Computed values

r²SCAN predicts that Ni2RhZn6 (P-3m1) has a volume of 12.8 Å³ per atom.
r2SCAN+rVV10 predicts that orthorhombic K3SbS4 has a volume of 28.4 Å³ per atom. Measurements on it find a volume of 29.12 Å³/atom (diffraction).
r²SCAN predicts that Ba2Y2Zn8O13 (#8) has a volume of 14.2 Å³ per atom.
r²SCAN predicts that YbNiB4 (#55) has a volume of 9.3 Å³ per atom. Experimentally, YbNiB4 (Pbam) has a volume of 9.40 Å³/atom (295 K, diffraction).
r2SCAN+U predicts that CdFe2AsO4 (#15) has a volume of 12.0 Å³ per atom.
r²SCAN gives Ba3ScRu2O9 (#164) a volume of 13.3 Å³ per atom.
r²SCAN predicts that NbNiCu (#191) has a volume of 13.2 Å³ per atom.
r2SCAN+rVV10 gives C14H18O12S2Zn (#2) a volume of 9.1 Å³ per atom. When it is measured, the volume is 9.61 Å³/atom (295 K, diffraction).
r²SCAN predicts that Sr2Au7Zn12 (P-6) has a volume of 18.0 Å³ per atom.
r2SCAN+rVV10 predicts that Cs3Ta2AsS11 (#14) has a volume of 28.2 Å³ per atom. Experiment gives Cs3Ta2AsS11 (P21/c) a volume of 27.89 Å³/atom (100 K, diffraction).
r²SCAN gives Y6AgSe5 (#12) a volume of 24.4 Å³ per atom.
r2SCAN+U gives Ba3CaLa2Cu6O13 (#8) a volume of 14.4 Å³ per atom.
r²SCAN predicts that Sc2MgZrO (P4/mmm) has a volume of 17.9 Å³ per atom.
r²SCAN gives Ca2PdPt (#123) a volume of 21.1 Å³ per atom.
r2SCAN+rVV10 predicts that LiClO2 (P42/ncm) has a volume of 13.7 Å³ per atom. In the lab, it shows a volume of 14.35 Å³/atom (293 K, diffraction).
r²SCAN predicts that Pd3Au2Zn (#65) has a volume of 15.5 Å³ per atom.
r²SCAN gives Zr4BiSbP2 (#187) a volume of 21.6 Å³ per atom.
r²SCAN gives LaNiN3 (C2/m) a volume of 16.0 Å³ per atom.
r²SCAN predicts that CaPd4Si2 (#136) has a volume of 16.3 Å³ per atom.
r²SCAN gives Na3HoTm2S6 (C2/m) a volume of 22.0 Å³ per atom.
r²SCAN gives Ag2Cr2GeS6 (#12) a volume of 20.7 Å³ per atom.
r2SCAN+rVV10 gives Na2PbUSe4 (#10) a volume of 26.8 Å³ per atom.
r²SCAN gives Ba2ZnTaO6 (Fm-3m) a volume of 13.6 Å³ per atom.
r²SCAN predicts that Ni2Pd3Zn (#65) has a volume of 13.3 Å³ per atom.
r²SCAN gives Mg4PdAg2 (#166) a volume of 19.1 Å³ per atom.
r2SCAN+rVV10 gives RbOsH2Cl8 (P-1) a volume of 23.2 Å³ per atom.
r²SCAN gives MgZn2Ga3 (Cmmm) a volume of 16.6 Å³ per atom.
r2SCAN+rVV10 predicts that HgPu2Br6 (#12) has a volume of 38.8 Å³ per atom.
r2SCAN+U predicts that K4U3MoO12 (I4/mmm) has a volume of 15.2 Å³ per atom.
r²SCAN gives La2PdGa4Al3 (P-4m2) a volume of 20.1 Å³ per atom.
r²SCAN gives BaRh2In2 (#70) a volume of 24.8 Å³ per atom.
r2SCAN+U gives Hg2CrPaO6 (R-3) a volume of 13.0 Å³ per atom.